Calculated properties

r2SCAN+SOC run on L12 Mn₃Ge, +2.4% uniaxial strain parallel to [001] finished: density of states N(E) averaged over approximately EF ± 0.2 eV = 0.649 states/eV per atom, max. atomic spin moment ms = 3.211 μB, maximum absolute site-resolved orbital moment m_orb = 0.004 μB [observed: unstrained Mn3Ge (Pm-3m): ordered moment = 0.87 μB (powder, for Mn, saturation magnetisation per Mn)]
r2SCAN+SOC run on intermetallic YZnSn₂ in P4/nmm, (001)-plane biaxial strain: -1% finished: density of states N(E) averaged over approximately EF ± 0.2 eV = 0.368 states/eV per atom, E_strained − E_unstrained = 1.838 meV/atom, half-trace of the in-plane stress tensor (compression negative) = -1.295 GPa
GGA-PBEsol run on calcium platinum lead oxide CaPtPb₂O₆ in Cmmm, under 5 GPa (remark: doubtful) finished: density of states N(E) averaged over approximately EF ± 0.2 eV = 0.239 states/eV per atom
HSE run on molybdenum ruthenium aluminum nitride Mo₄RuAlN₂ in P-6m2 finished: density of states N(E) averaged over approximately EF ± 0.2 eV = 0.496 states/eV per atom
GGA-PBEsol run on intermetallic MgYCuGa in F-43m finished: density of states N(E) averaged over approximately EF ± 0.2 eV = 0.344 states/eV per atom, mean Fermi velocity ⟨vF⟩ = 7.384 10⁵ m/s, isotropic shear modulus μ (Hill approximation) = 37.26 GPa, polycrystalline Young's modulus (Hill) = 95.66 GPa, elastic stiffness coefficient c11 = 106.7 GPa, elastic stiffness coefficient c12 = 57.10 GPa
HSE run on TaNi2Sn in Fm-3m finished: density of states N(E) averaged over approximately EF ± 0.2 eV = 0.319 states/eV per atom, mean Fermi velocity ⟨vF⟩ = 6.666 10⁵ m/s, isotropic shear modulus μ (Hill approximation) = 64.30 GPa, polycrystalline Young's modulus (Hill) = 174.2 GPa, elastic stiffness coefficient c11 = 243.2 GPa, elastic stiffness coefficient c12 = 178.9 GPa
WC run on TiCoGe in P63/mmc, on the lattice of MnCoGe finished: density of states N(E) averaged over approximately EF ± 0.2 eV = 0.822 states/eV per atom, max. atomic spin moment ms = 0.000 μB
rMS-RPBEl run on ordered Ta₀.₅Nb₀.₅Pd in P4/mmm finished: density of states N(E) averaged over approximately EF ± 0.2 eV = 0.751 states/eV per atom
DFT-LDA run on hafnium platinum germanide HfPt₂Ge₃ in Pm finished: density of states N(E) averaged over approximately EF ± 0.2 eV = 0.582 states/eV per atom
WC run on V4C3 in Cmmm finished: density of states N(E) averaged over approximately EF ± 0.2 eV = 0.600 states/eV per atom
TM run on PtGeSi in F-43m finished: density of states N(E) averaged over approximately EF ± 0.2 eV = 0.403 states/eV per atom, mean Fermi velocity ⟨vF⟩ = 8.716 10⁵ m/s
r²SCAN run on AuSbAs in P3m1 finished: density of states N(E) averaged over approximately EF ± 0.2 eV = 0.407 states/eV per atom, mean Fermi velocity ⟨vF⟩ = 10.41 10⁵ m/s
vdW-DF-cx run on Ca2Pd2Cd in Immm finished: density of states N(E) averaged over approximately EF ± 0.2 eV = 0.410 states/eV per atom
rev-vdW-DF2 run on intermetallic TiPt₈ in I4/mmm finished: density of states N(E) averaged over approximately EF ± 0.2 eV = 0.924 states/eV per atom
rev-vdW-DF2 run on intermetallic MoCo₂Au₂ in P-3m1 finished: density of states N(E) averaged over approximately EF ± 0.2 eV = 1.028 states/eV per atom, spin polarization ratio near the Fermi energy = -18.86 %, max. atomic spin moment ms = 0.953 μB
AM05 run on scandium zirconium nitride ScZrN₂ in P4/mmm finished: density of states N(E) averaged over approximately EF ± 0.2 eV = 0.223 states/eV per atom, mean Fermi velocity ⟨vF⟩ = 8.697 10⁵ m/s
r2SCAN+rVV10 run on Au₆BSn₂ in Fm-3m, cell parameters taken from Ni₆BSn₂ (remark: doubtful) finished: density of states N(E) averaged over approximately EF ± 0.2 eV = 0.314 states/eV per atom
DFT-LDA run on barium rhodium tin germanide BaRhSnGe₂ in I4mm finished: density of states N(E) averaged over approximately EF ± 0.2 eV = 0.374 states/eV per atom
r2SCAN+SOC run on lanthanum platinum germanide LaPt₂Ge₂ in I4/mmm finished: density of states N(E) averaged over approximately EF ± 0.2 eV = 0.568 states/eV per atom
rSCAN run on intermetallic Y₄AuZn in P4/mmm finished: density of states N(E) averaged over approximately EF ± 0.2 eV = 1.298 states/eV per atom
HSE run on intermetallic Mo₂PtCu in Pmm2 finished: density of states N(E) averaged over approximately EF ± 0.2 eV = 0.434 states/eV per atom, mean Fermi velocity ⟨vF⟩ = 4.786 10⁵ m/s
HSE run on intermetallic Ta₅Ru₃ in P4/mmm (remark: doubtful: the average over energy may be far from the value at the Fermi level itself, and can even change the other way) finished: density of states N(E) averaged over approximately EF ± 0.2 eV = 0.779 states/eV per atom
GGA-PBEsol run on intermetallic LaCeIr₂Ga₆ in Amm2, (001)-plane biaxial strain: +1% finished: density of states N(E) averaged over approximately EF ± 0.2 eV = 0.990 states/eV per atom, E_strained − E_unstrained = 1.269 meV/atom, half-trace of the in-plane stress tensor (compression negative) = 0.889 GPa
rVV10 run on PtAlF6 in C2/m (remark: doubtful: the average over energy may be far from the value at the Fermi level itself, and can even change the other way) finished: density of states N(E) averaged over approximately EF ± 0.2 eV = 0.682 states/eV per atom